wolframite-type ScTaO4 was studied in DFT-r2SCAN, where its V/N equals 11.6 Å3/atom.

Within MACE-MPA-0 (machine-learned potential), La2Rh4NiPdB2 (space group I4/mmm) (+3% uniaxial strain along [001]) is found to have a V/N of 15.8 Å3/atom.

Within AM05, YZr2N3 (space group I4/mmm) (+1% equibiaxial strain in (001)) is found to have a V/N of 12.7 Å3/atom.

Nb3Mo2Ru (space group P4/mmm) was studied in DFT-HSE06, where its mean density of states in a window of roughly ±0.2 eV centred on EF equals 0.550 states/eV per atom.

Within r2SCAN+D3(BJ), Rb2PdSeS (space group C2/m) (remark: doubtful: it includes the strain energy of another functional's geometry) is found to have a Rb2PdS2–Rb2PdSe2 mixing energy (Immm endmembers as reference) of 5.915 meV per atom.

Sc3HfZr2P6 (space group C2/m) was studied in PET-OMAD-S (machine-learned potential), where its formation enthalpy equals -1.52 eV/atom.

Within r2SCAN+rVV10, ordered MgS0.25Se0.75 (space group Amm2) is found to have a V/N of 25.0 Å3/atom.

ZrGe (space group Cmcm) (-1.5% equibiaxial strain in (001)) was studied in DFT-r2SCAN, where its mean density of states in a window of roughly ±0.2 eV centred on EF equals 0.335 states/eV per atom, its mean Fermi velocity ⟨vF⟩ equals 4.212 10⁵ m/s, its energy difference ΔE with respect to the unstrained lattice equals 6.353 meV per atom and its average in-plane stress (tensile positive) equals -3.690 GPa.

Within DFT-HSE06, Zn2SiO4-III (space group Pnma) (under +4.5% shear between [001] and [010]) is found to have a mean nearest-neighbour (NN) spacing of 1.725 Å, a shortest O nearest-neighbour distance of 1.627 Å and a longest O bond length in the first coordination shell of 1.634 Å.

LiBaAs (space group P-6m2) was studied in HSE06@PBE, where its theoretical minimum direct energy gap equals 1.231 eV.

NbPtS2Se2 (space group P-3m1) was studied in LDA (VWN), where its mean density of states in a window of roughly ±0.2 eV centred on EF equals 0.475 states/eV per atom.

Within HLE17, CaMnSiCO6 (space group R3) is found to have a magnetic moment per atom of 0.50 μB/atom.

MnAgZnIn (space group P4mm) ([110] axis strained uniaxially by -1.5%) was studied in DFT (LDA) (remark: doubtful), where its spin polarization near the Fermi level equals -42.02 %.

Y2InCu3O6 (space group C2/m) was studied in DFT-PBEsol, where its εs equals 10.9.

Within DFT-PBEsol, K2CdSnO4 (space group I-4) is found to have a harmonic average of the effective mass of holes over crystal directions of 1.620 m_0, a stiffness matrix element C11 of 101.2 GPa, a stiffness matrix element C12 of 35.60 GPa, a stiffness matrix element C13 of 38.36 GPa and a stiffness matrix element C33 of 34.29 GPa.

Within DFT-HSE06, HfCuSn (space group P63mc) ([1-100] axis strained uniaxially by -2%) is found to have a theoretical band-gap energy of 0.00 eV.

Within DFT-HSE06, VPbO2 (space group R-3m) ([11-20] axis strained uniaxially by +1%) is found to have a theoretical band-gap energy of 0.00 eV.

TaV2W2Mo (space group Amm2) was studied in DFT-PBEsol, where its polycrystalline longitudinal sound velocity equals 5.175 km/s, its transverse acoustic velocity vT in polycrystalline form equals 2.524 km/s and its θD^el equals 342.0 K.

Within DFT-HSE06, SrPdZnGa2 (space group I-4m2) is found to have a theoretical band-gap energy of 0.00 eV.

Within DFT-PBEsol, Zr4Co4ZnAg (space group C2/m) is found to have a mean density of states in a window of roughly ±0.4 eV centred on EF of 0.925 states/eV per atom, a Voigt–Reuss–Hill shear modulus of 41.71 GPa, a VRH Young's modulus of 115.0 GPa, a highest Γ-point phonon frequency of the simulation cell of 270.1 cm-1, a Zr2Co2Ag–Zr2Co2Zn mixing energy (Immm endmembers as reference) of -0.875 meV per atom and a VRH Poisson's ratio of 0.379.

BaPt2Sn2 (space group I4/mmm) was studied in SevenNet-l3i5 (machine-learned potential), where its min. optical phonon freq. at Γ (imag. as negative) equals -48.10 cm-1.

Within DFT-HSE06, GaAl2N3 (space group I-4m2) (under uniaxial strain of +2.4% in the [100] direction, other dimensions fixed) is found to have a theoretical band-gap energy of 4.30 eV. Experiment gives GaAl2N3 (alloy, P63mc) a band gap of 4.87 eV (film, optical transmittance and reflectance).

Within SevenNet-0 (machine-learned potential), SrLuAgSe3 (space group Cmcm) is found to have a bulk modulus B0 of 45 GPa.

CoGa2 (space group P4/mmm) was studied in DFT-r2SCAN, where its ab-plane electron-phonon resistivity at 300 K equals 7.732 uOhm cm, its ρc (phonon-limited, 300 K) equals 16.23 uOhm cm, its electron-phonon coupling constant λ equals 0.360 and its electron mean free path at 300 K equals 12.45 nm.

Within MACE-MPA-0 (machine-learned potential), ZrIrCuIn (space group F-43m) is found to have a Voigt–Reuss–Hill shear modulus of 36.54 GPa, a VRH Young's modulus of 101.0 GPa, a stiffness matrix element C11 of 159.7 GPa, a stiffness matrix element C12 of 133.9 GPa, a stiffness matrix element C44 of 70.99 GPa and a VRH Poisson's ratio of 0.382.

BeCd3SeTe3 (space group Cm) was studied in DFT-PBEsol, where its theoretical minimum direct energy gap equals 0.804 eV.

Within mBEEF, OsAu5 (space group Cmmm) is found to have a formation enthalpy of 0.46 eV/atom.

Within DFT-r2SCAN, LiLa2RuO6 (space group C2/m) (remark: not the ground state) is found to have a formation enthalpy of -2.70 eV/atom.

Nb6Pt3CuNi2 (space group C2/m) (pressure: 5 GPa) was studied in DFT-r2SCAN, where its min. optical phonon freq. at Γ (imag. as negative) equals 89.64 cm-1.

Within DFT-r2SCAN, CuRh2Pt (space group I4/mmm) (on the lattice of IrRh2Pt) is found to have a bulk resistivity at room temperature of 16.4 uOhm cm.

CsRbZn2Sb2 (space group P-3m1) was studied in DFT-r2SCAN, where its density equals 4.673 g/cm^3, its mean nearest-neighbour (NN) spacing equals 3.065 Å, its lattice parameter along the a axis equals 4.559 Å, its lattice parameter c equals 11.70 Å and its average nearest-neighbor distance at the 3-coordinate Sb site equals 2.632 Å.

Within vdW-DF-C09, Ta5VSe4 (space group Cmmm) (remark: doubtful) is found to have a mean density of states in a window of roughly ±0.4 eV centred on EF of 0.519 states/eV per atom.